Calculated properties

With BEEF-vdW, we obtain for the neutral cadmium vacancy (V(Cd)) (site 2 of 2) in MgCd2Zn4O7 [Cm] (42 atoms per supercell) a net magnetic moment of the simulation cell (spin only) of 2 μB and a max. atomic spin moment ms of 0.093 μB.
Calculations on the (110) surface of LiTlSe2 [I-42d] (8.4 Å film) with sX-LDA yield a theoretical lowest direct band-gap energy E_dir of 1.791 eV.
With AM05, we obtain for a substitutional scandium impurity at the silver site (Sc(Ag)) in chalcopyrite silver indium diselenide (site fraction 1/10) (remark: doubtful: the moment doesn't fit the electron count, so bands are partly filled on this k-mesh) a theoretical E_gap (HOMO-LUMO) of 0.000 eV.
Calculations on the (010) facet of Hf2N2O [P21/m] (t_film = 6.8 Å) with DFT-LDA yield an E_vac − E_CBM of 2.8 eV.
Calculations on a neutral sulfur-on-aluminum antisite (S(Al)) in AlSnS2 [R-3m] (28 atoms per supercell) with DFT-LDA yield a mean density of states in a window of roughly ±0.4 eV centred on EF of 0.161 states/eV per atom.
Calculations on the (010) surface of Al3BNP3 [Cm] (3.5 Å film) with HSE12 yield an ionization energy of 6.5 eV.
Calculations on the (001) surface of TlCl [Fm-3m] (12.7 Å film) with HSE yield an ionization energy of 6.1 eV.
Calculations on the neutral scandium vacancy (V(Sc)) (13-fold site) in MgSc3Au2 [P4/mmm] (supercell size: 54 atoms, reference: pure elements) with r²SCAN yield a formation enthalpy of 1.4 eV.
With HSE, we obtain for a neutral Al-on-Fe antisite in LuFe4Al8 [I4/mmm] (26-atom cell, from the pure elements) (remark: doubtful: it includes the strain energy of another functional's geometry) a formation enthalpy of 0.9 eV.
Calculations on Sr2CdTeO6 [C2/m] with DFT-LDA yield a theoretical band gap of 1.8 eV. Experimentally, Sr2CdTeO6 (P21/c) has a band gap of 3.8 eV (powder, diffuse reflectance).
With DFT-LDA, we obtain for W substituting for Cu (site 2 of 2) in Cu3AsSe4 [I-42m] (1 in 12) a mean density of states in a window of roughly ±0.4 eV centred on EF of 0.391 states/eV per atom.
With r²SCAN, we obtain for a substitutional nitrogen impurity at the oxygen site (N(O)) (site 3 of 3) in monoclinic double perovskite MgLa2HfO6 (8.33% N doping) a net magnetic moment of the simulation cell (spin only) of 1 μB and a max. atomic spin moment ms of 0.693 μB.
With r²SCAN, we obtain for the (10-10) surface of LaRhIn [P-62m] (13.1 Å film) a mean density of states in a window of roughly ±0.2 eV centred on EF of 0.692 states/eV per atom.
Calculations on a (10-10) film of Ag5Al (about 9 Å thick ({11-20} on the underlying hexagonal axes), with Li for the outermost Ag) with GGA-PBEsol yield a work function φ of 2.9 eV.
With GGA-PBEsol, we obtain for the (010) surface of MgCd2Zn2S5 [Cm] (3.9 Å film) an E_vac − E_CBM of 3.6 eV.
With HSE, we obtain for NaSe (sodium diselenide) [P63/mmc] a ΔHf of -0.9 eV per atom. Measurements on it find a formation enthalpy of -193.9 kJ/mol (reaction calorimetry in liquid ammonia).